First-principles data

bronze-phase TiO₂ / PBEsol0 / calculated minimum vertical band gap: 5.312 eV [measured: TiO2 (anatase, I41/amd): smallest direct gap = 3.5 eV]
indium aluminum gallium antimonide In₂Al₂GaSb₅ (space group C2) / PET-OMat-S (machine-learned potential) / bulk modulus K: 43 GPa
tantalum niobium carbide TaNbC₂ (space group P6̄m2) / PBE / mean density of states in a window of roughly ±0.2 eV centred on E_F: 0.450 states/eV per atom / Fermi velocity averaged over the Fermi surface: 5.921 10⁵ m/s
Li3Ti8O16 (space group P-4m2), -1.5% uniaxial strain along [001] / optB88-vdW / mean density of states in a window of roughly ±0.4 eV centred on E_F: 0.289 states/eV per atom
Al₄P₂AsSb (space group Pmm2), -2% isotropic strain within the (010) plane / PET-OMat-S (machine-learned potential) / V/N: 23.0 Å³ per atom
VNbCO (space group R3m) / PET-OMAD-S (machine-learned potential) / bulk modulus K: 224 GPa
TaNbCN (space group P3m1) / PET-OMat-S (machine-learned potential) / elastic tensor component C44: 152.3 GPa / Poisson's ratio (Hill): 0.250 / polycrystalline P-wave velocity: 7.028 km/s / transverse acoustic velocity v_T in polycrystalline form: 4.059 km/s / θ_D^el: 597.3 K
lithium niobium bismuth oxide Li₂NbBiO₆ (space group R3) / PBE / hole conductivity effective mass (directional harmonic mean): 2.269 m_0
rhodium germanide RhGe (space group Pnma) / MACE-MPA-0 (machine-learned potential) / formation energy per atom: -0.57 eV per atom [measured: formation enthalpy = -113.8 kJ/mol (direct synthesis calorimetry)]
InLiO (space group P4/mmm), at 2.5 GPa / PBEsol / V/N: 12.8 Å³ per atom
Lu3C2I (space group P-3m1) / PET-OMAD-S (machine-learned potential) / lowest zone-center optical phonon frequency (negative if imaginary): 62.00 1/cm
WAg (space group Pm-3m) / LDA+SOC / mean density of states in a window of roughly ±0.2 eV centred on E_F: 1.188 states/eV per atom / Fermi velocity averaged over the Fermi surface: 3.523 10⁵ m/s
CaHg2SnO5 (space group P3m1) / PBE+D3(BJ) / V/N: 13.6 Å³ per atom
W₂S₃Te (space group Imm2), [100] axis strained uniaxially by +1% / PBE+D3(BJ) / calculated minimum vertical band gap: 0.704 eV
nickel chloride NiCl₂, nanosheet, biaxially strained in plane by -1.2% / PBE+U / lowest zone-center optical phonon frequency (negative if imaginary): 154.6 1/cm
Cd₂AsCl (space group P3m1), pressurized to 4.5 GPa / PBEsol / V/N: 24.1 Å³ per atom